First-principles data

With LDA, we obtain for Li2ScTa (Pmm2) (+1.5% uniaxial strain along [100]) a longest Ta–neighbour distance in the first coordination sphere of 3.083 Å and an average transverse strain of -0.459 %.
With PBE, we obtain for rhombohedral Zn$_2$SnGeO$_6$ (R3, #146) a G$_{VRH}$ of 82.12 GPa, a Hill-averaged Young's modulus of 213.7 GPa, an elastic stiffness c11 of 320.7 GPa, an elastic stiffness c12 of 142.1 GPa and an elastic stiffness c13 of 109.4 GPa.
As measured, MgSO4 (Cmcm) has a volume of 10.96 Å³/atom (4 K, diffraction). Calculations on alpha-anhydrous magnesium sulfate with LDA yield a mean atomic volume of 11 Å³ per atom.
Calculations on trigonal ZrVN$_2$ (P$\bar{3}$m1, #164) with RPBE (remark: doubtful; without LO-TO splitting) yield a top zone-centre optical mode of 512 cm-1.